| crystal | symmetry | system | theory | remark | result | lab value |
|---|---|---|---|---|---|---|
| TiWN₂ | P6₃/mmc | - | r2SCAN meta-GGA | - | K0 331 GPa | - |
| Hg₈Cd₇PdO₁₆ | P2₁/c | - | HSE06 hybrid DFT | - | ΔHf -0.63 eV atom⁻¹ | - |
| Hf8O15F2 | C2/c | - | r2SCAN meta-GGA | - | magnetic moment per atom 0.00 μB per atom | - |
| CoBO3 | R-3c | - | r2SCAN meta-GGA | - | cell volume per atom 7.8 A^3/atom | - |
| Al₂(B₃O₇)(OH) | Pnma | - | HSE06 hybrid DFT | - | computed band gap 7.26 eV | - |
| Ni₅Pd(131) surface | Cmmm | - | r2SCAN meta-GGA | - | E_vac − EF 4.79 eV | - |
| Cr₂MnC₂ | Cmcm | - | DFT (PBEsol) | - | elastic shear modulus 152 GPa; Young modulus 394 GPa | - |
| Cs3LuH6 | C2/m | - | HSE06 hybrid DFT | - | cell volume per atom 24.8 A^3/atom | - |
| VMnSi4 | P6422 | (11-22) surface, no spin | r2SCAN meta-GGA | - | surface formation energy 2.00 J/m² | - |
| SrCaPd | Pnma | - | r2SCAN meta-GGA | - | cell volume per atom 29.8 A^3/atom | - |
| MoAlSi(112̄1) surface | P3₂12 | - | RPBE | on (11−21), next to Al, Mo and Si | RPBE activation energy for N₂ dissociation from the gas phase 0.98 eV; dissociation barrier of adsorbed N₂ (RPBE) 1.57 eV; ETS for N₂ dissociation in RPBE 0.92 eV; RPBE dissociative adsorption energy of N₂ (adjacent fragments) -0.44 eV | - |
| Ta₃V₂Si₃B | P6₃/mcm | dilute-limit Cu incorporation | DFT-LDA | - | solution energy of Cu relative to its pure element 0.51 eV; solution enthalpy ΔH_sol of Cu at the solid solubility limit 0.53 eV; change in supercell volume due to one Cu atom -0.1 Å^3; solution enthalpy difference (at saturation minus from the element) 0.03 eV | - |
| La2Ta2O7Cl2 | C2/m | - | r2SCAN meta-GGA | - | ΔHf -3.31 eV atom⁻¹ | - |
| L12 Pd₃Pb | - | - | r2SCAN meta-GGA | - | cell volume per atom 16.9 A^3/atom | volume 16.16 Å³/atom (diffraction) |
| ErZrNi | Pnma | (101) surface, no spin | r²SCAN+rVV10 | - | E_vac − EF 3.20 eV | - |
| Si₄B₄O₇N₄H₂ | C2 | - | r2SCAN meta-GGA | - | K0 50 GPa | - |
| RePt₃ | R3̄m | - | r2SCAN meta-GGA | - | ρ_calc 21.26 g/cc; decomposition energy ΔEd (compound minus competing phases) 56 meV per atom; E_coh 6.23 eV atom⁻¹; DOS at the Fermi level 1.04 per eV per atom | - |
| Ti3VC3N | Pm-3m | - | r2SCAN meta-GGA | - | elastic shear modulus 214 GPa; Young modulus 515 GPa | - |
| CsAlO(TeO₃) | Pna2₁ | (120) surface plane | r2SCAN meta-GGA | perhaps lowered by a distortion | surface formation energy 0.58 J/m² | - |
| HfPt₁₁B₃ | P6̄m2 | - | r2SCAN meta-GGA | - | ΔHf -0.39 eV atom⁻¹ | - |
| Hg₂Ti₃O₈ | C2/c | - | r2SCAN meta-GGA | - | ΔHf -2.34 eV atom⁻¹ | - |
| Ga₂MoO₆ | P4₂/mnm | - | r2SCAN meta-GGA | - | ΔHf -2.01 eV atom⁻¹ | - |
| RhAuSn₂ | Pmma | - | r2SCAN meta-GGA | - | ρ_calc 10.71 g/cc; decomposition energy ΔEd (compound minus competing phases) 20 meV per atom; E_coh 4.16 eV atom⁻¹; DOS at the Fermi level 0.34 per eV per atom | - |
| Na7CuSi8O8N8 | P1 | - | r²SCAN+rVV10 | - | self-trapping energy for holes 1.23 eV; self-trapped hole level depth 2.35 eV | - |
| BaLaPd2 | Amm2 | - | r2SCAN meta-GGA | - | computed band gap 0.00 eV | - |
| NaLa2CoO6 | P21/c | - | r2SCAN meta-GGA | - | maximum on-site magnetic moment 1.43 Bohr magnetons | - |
| Ta₃Sb₅O₁₆ | P1 | - | r2SCAN meta-GGA | - | cell volume per atom 13.8 A^3/atom | - |
| SrRu2Sb2 | I4/mmm | - | r2SCAN meta-GGA | - | elastic shear modulus 47 GPa; Young modulus 120 GPa | - |
| CsGe₄Nb₁₆Te₁₆ | P4/m | - | DFT (PBEsol) | - | ρ_calc 6.27 g/cc; decomposition energy ΔEd (compound minus competing phases) -22 meV per atom; DOS at the Fermi level 0.12 per eV per atom | - |
| NaCu₁₅ZnBe₇Si₈Te₃₂ | P1 | - | r²SCANh | - | computed band gap 0.86 eV | - |
| Cs2Pt4Ge3Si | Cmcm | - | RPBE | on (010) | electrochemical double layer capacitance per unit area at the RPBE level 11.1 μF/cm²; RPBE potential of zero charge U_PZC -2.62 V | - |
| Li₂BeGaAlS₅ | C2 | phosphorus substitutional on sulfur | the study of a defect (r²SCAN+rVV10, along one configuration coordinate) | - | acceptor-related photoluminescence bandwidth (room temperature) 0.51 eV; HR factor of the defect 16.7 | - |